{"formula": "cubic Zn3PtSn8", "sg": "Pm-3m, #221", "xc": "vdW-DF3-opt1", "formation energy [eV/atom]": -0.03}
{"formula": "rhombohedral ordered In0.75Al0.25As0.75P0.25", "sg": "R3m, #160", "xc": "HSE06", "theoretical smallest direct gap [eV]": 0.952}
{"formula": "cubic V3W5", "sg": "Im-3m, #229", "case": "-0.75% biaxial strain parallel to (110)", "xc": "PET-OMat-S (machine-learned potential)", "volume [Å³/atom]": 15.0}
{"formula": "tetragonal BePbN2", "sg": "I-42d, #122", "xc": "PBEsol", "formation energy [eV/atom]": 0.05}
{"formula": "orthorhombic IrRh3", "sg": "Pmmm, #47", "xc": "r2SCAN", "phonon-limited resistivity at 300 K [μΩ cm]": 6.2}
{"formula": "rhombohedral CaTlSeBr", "sg": "R3m, #160", "xc": "rVV10", "theoretical band gap [eV]": 2.15}
{"formula": "tetragonal CaPdSi", "sg": "P4/nmm, #129", "xc": "GAM", "volume [Å³/atom]": 20.4}
{"formula": "tetragonal germania (GeO2)", "sg": "I41/amd, #141", "xc": "MS-PBEl", "theoretical smallest direct gap [eV]": 3.343, "experiment": "GeO2 (rutile, P42/mnm): band gap 4.68 eV"}
{"formula": "K2Ba2BiSb", "sg": "P-4m2", "case": "1 + 1 superlattice", "xc": "r2SCAN", "volume [Å³/atom]": 47.8}
{"formula": "Y3Rh2Ag", "sg": "P4/mmm", "case": "+0.75% biaxial strain in the (001) plane", "xc": "WC", "remark": "doubtful", "density of states within about 0.2 eV of the Fermi level [states/eV per atom]": 0.721, "energy relative to the unstrained cell [meV/atom]": 0.515}
{"formula": "cubic MgAu2Sn", "sg": "Fm-3m, #225", "xc": "r2SCAN+rVV10", "volume [Å³/atom]": 19.1}
{"formula": "monoclinic LaThN2I", "sg": "P21/m, #11", "case": "at a pressure of 2 GPa", "xc": "mTASK", "theoretical smallest direct gap [eV]": 3.829}
{"formula": "Na2InNbO4", "sg": "I-42m", "xc": "MACE-MPA-0 (machine-learned potential)", "remark": "doubtful: it relaxed to a cell whose proportions differ from the given one's by over 8%; without LO-TO splitting", "highest zone-center phonon frequency [cm-1]": 741}
{"formula": "Cd3TeS2", "sg": "C2", "xc": "optB88-vdW", "remark": "doubtful: it includes the strain energy of another functional's geometry", "formation energy [eV/atom]": -0.51}
{"formula": "tetragonal ordered Nb0.2Ta0.8", "sg": "I4/mmm, #139", "case": "cell parameters taken from NbW4", "xc": "HSE06", "theoretical band gap [eV]": 0.00}
{"formula": "monoclinic ordered Cd0.6Zn0.4S0.2Te0.8", "sg": "Cm, #8", "case": "-1.2% biaxial strain parallel to (010)", "xc": "HSE06", "longest distance from Te to its first shell of neighbours [Å]": 2.831, "strain normal to the (010) plane [%]": 1.000}
{"formula": "rhombohedral Ag3Sn4", "sg": "R-3m, #166", "xc": "mTASK", "density of states within about 0.2 eV of the Fermi level [states/eV per atom]": 0.379}
{"formula": "tetragonal TaVCu6Zn4", "sg": "I4/mmm, #139", "case": "at a pressure of 15 GPa", "xc": "PBEsol", "lowest optical phonon at the zone centre (negative if imaginary) [cm⁻¹]": 99.68}
{"formula": "Mn6SSe2Te3", "sg": "Pm", "case": "on the lattice of Mg6SSe2Te3", "xc": "HSE06", "net magnetic moment [μB/atom]": 2.50}
{"formula": "zinc-blende mercuric sulfide", "case": "(001)-plane biaxial strain: +3%, cell clamped out of plane", "xc": "optPBE-vdW", "theoretical band gap [eV]": 0.00, "experiment": "HgS (F-43m): optical gap 0.54 eV (film, absorption edge from transmission and reflection)"}
{"formula": "Mo2WRu3Ni6", "sg": "C2/m", "case": "-2.4% biaxial strain in the (001) plane", "xc": "r2SCAN", "longest distance from Ru to its first shell of neighbours [Å]": 2.626, "strain normal to the (001) plane [%]": 1.669}
{"formula": "trigonal NbWC", "sg": "P3m1, #156", "xc": "PBEsol", "phonon-limited resistivity at 300 K [μΩ cm]": 10.8}
{"formula": "half-Heusler NbIrGe", "sg": "F-43m", "xc": "WC", "volume [Å³/atom]": 17.7, "experiment": "NbIrGe (Pnma): volume 15.52 Å³/atom (diffraction)"}
{"formula": "orthorhombic VSn", "sg": "Cmmm, #65", "xc": "PBEsol", "density of states within about 0.4 eV of the Fermi level [states/eV per atom]": 0.771}
{"formula": "rhombohedral ScAuSe2", "sg": "R3m, #160", "xc": "HISS", "theoretical band gap [eV]": 1.43}
{"formula": "TaNiP", "sg": "P63/mmc", "xc": "SCAN", "volume [Å³/atom]": 13.1}
{"formula": "TiIr7", "sg": "Fm-3m", "case": "-2% biaxial strain in the (001) plane", "xc": "GFN1-xTB (tight binding)", "volume [Å³/atom]": 14.6}
{"formula": "tetragonal ordered Sc0.75Ga0.25N", "sg": "I4/mmm, #139", "case": "cell parameters taken from Sc3InN4", "xc": "HSE06", "theoretical band gap [eV]": 1.72}
{"formula": "MoNi2", "sg": "P6/mmm", "xc": "r2SCAN", "formation energy [eV/atom]": -0.02}
{"formula": "tetragonal Sc3Pt2In", "sg": "P4/mmm, #123", "xc": "HSE06", "bulk modulus [GPa]": 103}
{"formula": "cubic RbNbF3", "sg": "Pm-3m, #221", "xc": "r2SCAN", "remark": "doubtful: the cells may be in different spin or electronic states, so their differences needn't come from the stated change", "formation energy [eV/atom]": -2.31}
{"formula": "orthorhombic ordered Ti0.5Hf0.5Ga0.5Al0.5", "sg": "Pmmm, #47", "case": "cell parameters taken from TiNbGaAl", "xc": "HSE06", "density of states within about 0.2 eV of the Fermi level [states/eV per atom]": 0.473, "mean Fermi velocity [10⁵ m/s]": 6.040}